r2SCAN+SOC predicts that tetragonal BaZn2InSn (space group I-4m2, tetragonal) has a ΔEf of -0.43 eV per atom.
DFT-PBEsol predicts that tetragonal Ta2CuAl (space group I4/mmm, tetragonal) (remark: without LO-TO splitting) has an ω_max(Γ) of 365 cm⁻¹.
mTASK predicts that rhombohedral NaGdSe2 (space group R-3m, rhombohedral) ((0001) plane strained biaxially by -2.4%) has a max. atomic spin moment ms of 6.803 μB.
r2SCAN+D3(BJ) predicts that orthorhombic K2CuI (space group Cmcm, orthorhombic) has a ΔEf of -0.68 eV per atom.
DFT-r2SCAN gives orthorhombic Ta4Pd5Pt (space group Cmmm, orthorhombic) a volume per atom of 15.9 A^3/atom.
DFT-PBEsol predicts that monoclinic ZrTa2Nb2 (space group C2/m, monoclinic) has a K0 of 164 GPa.
r2SCAN+rVV10 gives orthorhombic Ta2NbSi (space group Ama2, orthorhombic) ((010) plane strained biaxially by +1%) an electronic DOS in a window of about ±0.2 eV centered on the Fermi energy of 1.001 states/eV per atom, a ΔE vs. the undeformed cell of 2.887 meV per atom and an avg. in-plane stress (+ = tension) of 2.981 GPa.
PET-OMat-S (machine-learned potential) gives c-Zr3N4 (space group I-43d) (+2% biaxial strain in the (001) plane) a volume per atom of 11.5 A^3/atom. In experiments on unstrained Zr3N4 (I-43d), the volume is 10.94 Å³/atom (diffraction).
DFT-r2SCAN gives tetragonal TiPd (space group P4/nmm, tetragonal) (remark: doubtful: the average over energy may be far from the value at the Fermi level itself, and can even change the other way) an electronic DOS in a window of about ±0.2 eV centered on the Fermi energy of 0.966 states/eV per atom.
MACE-MPA-0 (machine-learned potential) gives monoclinic PbSnSSe (space group P2/m, monoclinic) ((010) plane strained biaxially by -1.6%) a ΔE vs. the undeformed cell of 3.658 meV per atom and an avg. in-plane stress (+ = tension) of -1.340 GPa.
DFT-r2SCAN gives monoclinic RbVBr6 (space group C2/m, monoclinic) (using the RbVCl6 cell parameters) (remark: without LO-TO splitting) an ω_max(Γ) of 245 cm⁻¹.
PET-MAD-S 1.6+D3(BJ) (machine-learned potential) predicts that In2SeS (space group R3m) has a lowest Γ-point phonon frequency excluding acoustic modes (imaginary reported as negative) of 39.41 cm⁻¹.
DFT-r2SCAN gives cubic CoAl (space group P213, cubic) a density of 6.066 g/cm³, an average distance from each atom to its closest neighbor of 2.356 Å, a lattice parameter along the a axis of 4.548 Å and an average distance between Co and its 7 nearest neighbours of 2.438 Å. In experiments on CoAl (B2, Pm-3m), the density is 6.14 g/cm³ (from lattice parameters).
DFT-r2SCAN gives rhombohedral ordered CuS0.5Te0.5 (space group R3m, rhombohedral) a lowest Γ-point phonon frequency excluding acoustic modes (imaginary reported as negative) of 38.52 cm⁻¹.
HSE12 gives Mg3Y (space group Pm-3m) an electronic DOS in a window of about ±0.2 eV centered on the Fermi energy of 0.613 states/eV per atom and an average band velocity magnitude at EF of 6.464 10⁵ m/s.
DFT-HSE06 predicts that orthorhombic Ti6Mn3Al2Tl (space group Cmmm, orthorhombic) (remark: without LO-TO splitting) has an ω_max(Γ) of 357 cm⁻¹.
HISS predicts that monoclinic ordered Cd0.75Zn0.25Te (space group Pm, monoclinic) has a harmonic average of the effective mass of holes over crystal directions of 0.293 m_e.
DFT-HSE06 predicts that tetragonal KSe8 (space group I-4m2, tetragonal) has a computed VBM–CBM gap of 0.00 eV.
DFT-PBEsol gives trigonal Mn6N (space group P-31m, trigonal) ((0001) plane strained biaxially by -0.8%) a volume per atom of 9.6 A^3/atom.
r2SCAN+SOC predicts that In2Al5P4As3 (space group R3m) has a computed VBM–CBM gap of 0.97 eV.
PET-OMAD-S (machine-learned potential) predicts that tetragonal ordered Hf0.5Zr0.5Ge (space group P4/mmm, tetragonal) (remark: without LO-TO splitting) has an ω_max(Γ) of 252 cm⁻¹.
DFT-HSE06 predicts that cubic AgSnSb (space group F-43m, cubic) has a lowest Γ-point phonon frequency excluding acoustic modes (imaginary reported as negative) of 39.84 cm⁻¹.
PET-OMat-S (machine-learned potential) gives rhombohedral BaPd4O8 (space group R-3m, rhombohedral) a lowest Γ-point phonon frequency excluding acoustic modes (imaginary reported as negative) of -138.5 cm⁻¹.
DFT-r2SCAN gives trigonal Sn2GeSSe5 (space group P3m1, trigonal) (remark: doubtful: it includes the strain energy of another functional's geometry) a ΔEf of -0.32 eV per atom.
MACE-MPA-0 (machine-learned potential) gives SnHfSiGeO7 (space group P1) a volume per atom of 13.6 A^3/atom.
HSEsol predicts that trigonal Mg2Ga2Se5 (space group P-3m1, trigonal) (using the Mg2Al2Se5 cell parameters) has a computed VBM–CBM gap of 1.37 eV.
WC gives trigonal Ti2Os (space group P-3m1, trigonal) a total magnetic moment per atom of 0.29 μB/atom.
revTPSS gives InAlPAs (space group Pmc21) (on the lattice of InAlPSb) a computed VBM–CBM gap of 0.59 eV.
DFT-PBEsol gives K2Cu2SeS (space group C2/m) a ΔEf of -0.69 eV per atom.
PET-OMat-S (machine-learned potential) predicts that 2H delafossite YCuO2 ((10-10) plane strained biaxially by +0.8%) has a ΔE vs. the undeformed cell of 1.690 meV per atom and an avg. in-plane stress (+ = tension) of 2.110 GPa.
DFT (LDA) gives D022-Mn3Ga (under uniaxial strain of -2% in the [001] direction) a total magnetic moment per atom of 0.45 μB/atom. As measured, unstrained Mn3Ga (tetragonal D0_22, I4/mmm) has a saturation moment per atom of 0.25 μB (approximate value).
DFT (LDA) gives tetragonal Ir2NiGa (space group P4/mmm, tetragonal) a computed VBM–CBM gap of 0.00 eV.